DFT results

Calculations on CdZnSe2 (space group P3m1) (+1.5% uniaxial strain along [0001]) with WC yield a calculated bandgap energy of 0.54 eV. In experiments on unstrained CdZnSe2 (alloy, F-43m), the band gap is 2.1 eV (experimental value quoted from Adachi's 2009 compilation).

Calculations on orthorhombic magnesium germanium nitride ((100) biaxial strain, ε = +1%) with HSE06@PBE yield a calculated bandgap energy of 4.23 eV. When MgGeN2 (Pna21) is measured, the band gap is 4.28 eV (film, optical transmittance).